formula & symmetry & case & functional & remark & result & observed \\
\hline
rock-salt ScN & Fm-3m & - & PET-OMAD-S (machine-learned potential) & - & volume 11.1 Å³/atom & volume = 10.94 Å³/atom (diffraction) \\
K3Ba & Fm-3m & - & optB88-vdW & - & volume 68.6 Å³/atom & - \\
Ta2WRu & P4/mmm & - & DFT-LDA & - & lowest optical phonon at the zone centre (negative if imaginary) 101.0 cm⁻¹ & - \\
NaSnP & P63mc & - & PET-OMAD-S (machine-learned potential) & - & bulk modulus 30 GPa & - \\
rock salt PbTe & No. 225 & - & DFT (PBE) & - & bulk modulus 39 GPa & bulk modulus = 41.3 GPa (cubic, from elastic constants) \\
GaF$_{3}$ & No. 167 & - & PET-OMAD-S (machine-learned potential) & - & shear modulus (Hill average) 44.10 GPa; Young's modulus (Hill average) 93.80 GPa; elastic constant C11 81.93 GPa; elastic constant C12 -20.96 GPa; elastic constant C13 30.98 GPa; elastic constant C33 124.5 GPa & - \\
BAlN$_{2}$ & No. 115 & - & GW (G₀W₀@PBE) & - & calculated smallest direct gap 4.523 eV & - \\
CSi7 & P-4m2 & - & DFT (PBEsol) & - & density of states within about 0.2 eV of the Fermi level 0.057 states/eV per atom; shear modulus (Hill average) 65.88 GPa; Young's modulus (Hill average) 164.2 GPa; elastic constant C11 191.2 GPa; elastic constant C12 57.12 GPa; elastic constant C13 72.96 GPa & - \\
Ta$_{2}$CuAl$_{5}$ & No. 123 & - & DFT (PBEsol) & without LO-TO splitting & top optical phonon 355 cm-1 & - \\
PtCoO$_{2}$ & No. 166 & (0001)-plane biaxial strain: +1.5% & r2SCAN meta-GGA & doubtful & resistivity times mean free path, ρλ (along c) 32290 10⁻¹⁶ Ω m² & - \\
NbC & No. 187 & - & DFT (PBEsol) & - & volume 11.3 Å³/atom & NbC (Fm-3m): volume = 11.16 Å³/atom (diffraction) \\
cubic SrF$_{2}$ & - & - & PET-MAD-S 1.6 (machine-learned potential) & - & mean lattice thermal conductivity at 300 K 8.932 W/(m K); mean lattice thermal conductivity at 300 K with a single isotope of each element 8.945 W/(m K) & thermal conductivity = 9.035 W/(m K) (300 K) \\
Na$_{2}$HgO$_{2}$ & No. 139 & - & DFT (PBEsol) & - & mean electron mass 0.65 m_e & - \\
LiGa & Fd-3m & -3% biaxial strain in the (001) plane & DFT (PBE) & - & lowest optical phonon at the zone centre (negative if imaginary) 164.0 cm⁻¹ & - \\
LiGaSi & F-43m & on the lattice of LiAlSi & DFT (PBEsol) & doubtful: the gap is so narrow that the bands may be crossed or inverted & calculated smallest direct gap 1.034 eV & - \\
ZnCd$_{3}$Se$_{4}$ & No. 215 & - & PET-OMAD-S (machine-learned potential) & - & bulk modulus 54 GPa & - \\
HfPtSi & No. 216 & (001)-plane biaxial strain: +2.4% & AM05+SOC & - & hole mass (harmonic mean over directions) 0.384 m_e; energy relative to the unstrained cell 14.86 meV/atom; mean in-plane stress, positive in tension 5.434 GPa & - \\
Sr$_{2}$Ge & No. 62 & - & DFT (PBEsol) & - & volume 32.5 Å³/atom & volume = 33.67 Å³/atom (diffraction) \\
Mg2SiO4 & Fd-3m & at 2.5 GPa & revTPSS & - & volume 9.4 Å³/atom & Mg2SiO4 (Fd-3m) at ambient pressure: volume = 9.36 Å³/atom (diffraction) \\
Nb$_{3}$WAl$_{2}$C$_{2}$ & No. 156 & - & PET-MAD-S 1.6 (machine-learned potential) & - & bulk modulus 187 GPa & - \\
PtAu & P4/mmm & - & DFT (PBEsol) & - & density of states within about 0.2 eV of the Fermi level 0.813 states/eV per atom; mean Fermi velocity 5.117 10⁵ m/s; shear modulus (Hill average) 38.64 GPa; Young's modulus (Hill average) 109.7 GPa; elastic constant C11 316.6 GPa; elastic constant C12 171.4 GPa & - \\
BAl$_{2}$P$_{2}$As & No. 119 & - & PBE+D3 & - & energy of formation -0.29 eV/atom & - \\
NaCl-type NaH & - & at 12 GPa & PBE0@PBE & - & calculated smallest direct gap 7.277 eV & - \\
rock-salt CaS & Fm-3m & at 1 GPa & DFT (PBE) & without LO-TO splitting & top optical phonon 224 cm-1 & CaS (Fm-3m) at ambient pressure: highest zone-centre phonon = 229 cm⁻¹ (single crystal, infrared reflection) \\